DFT results

* V3Nb3Ge2Si (P-62m), FM: DFT (PBEsol) magnetic moment per atom 0.30 μB/atom
* CSe2 (carbon diselenide) (Pa-3): PET-OMat-S (machine-learned potential) (remark: doubtful: it includes the strain energy of another functional's geometry) heat of formation 1.54 eV atom⁻¹
* Hf2NbC2N (Imm2): MS-PBEl (remark: doubtful: it includes the strain energy of another functional's geometry) heat of formation -1.10 eV atom⁻¹
* In3Al2P5 (R-3m): vdW-DF-cx calculated band gap E_g 0.00 eV; vs measured: In3Al2P5 (alloy, P63mc): band gap = 2.23 eV (nanostructure, 300 K, photoluminescence)
* UPtGe (P-62m): DFT (PBEsol) magnetic moment per atom 0.78 μB/atom
* C16H4Cl4N4 (P-1), biaxial ε_∥ = -0.5%, (010) plane: PBEsol0 calculated band gap E_g 2.95 eV
* VNi5 (F-43m): DFT (PBEsol) mean atomic volume 11.0 Å3/atom
* MgTe (magnesium telluride) (R3m): vdW-DF3-opt1 calculated lowest direct bandgap 2.444 eV; vs measured: MgTe (zincblende, F-43m): band gap = 3.4 eV (direct, low temperature)
* PtO (P63mc): OFR2 mean atomic volume 12.0 Å3/atom; vs measured: PtO (P42/mmc): volume = 12.34 Å³/atom (diffraction)
* CaAu2Se2 (P-3m1): PET-OMAD-S (machine-learned potential) mean atomic volume 23.6 Å3/atom
* Hg4SSeTe2 (I-4): PBEsol+D3 (remark: doubtful: it includes the strain energy of another functional's geometry) heat of formation -0.15 eV atom⁻¹
* ScAuPd4 (F-43m): PBEsol+DMFT maximum dynamically screened moment of a d shell in the paramagnetic state 0.039 μ_B, maximum equal-time d-shell moment 0.694 μ_B, quasiparticle mass enhancement 1.054
* Ba5Bi2OS (P4/mmm): SevenNet-0+D3(BJ) (machine-learned potential) B_0 32 GPa
* C2HgN2 (I-42d): HSE06+D3 mean atomic volume 20.9 Å3/atom; vs measured: volume = 20.64 Å³/atom (diffraction)
* Bi2RuFeO6 (P4/mmm): DFT (r2SCAN) magnetic moment per atom 0.62 μB/atom
* C2N2O6Se2 (C2/c), lattice fixed to that of C2N2O6S2: HSE06+D3 mean NN distance 1.435 Å, average distance from the Se site to its 2 nearest neighbors 1.585 Å